DFT results

| formula | space group | theory | cell volume per atom [A^3/atom] | experiment |
|---|---|---|---|---|
| monoclinic yttrium molybdenum oxide Y2Mo4O15 | P21/c | DFT-r2SCAN | 15.9 | volume = 15.79 Å³/atom (293 K, diffraction) |
| triclinic tin vanadium oxide SnV3O8 | P1 | r²SCAN+U | 10.3 | - |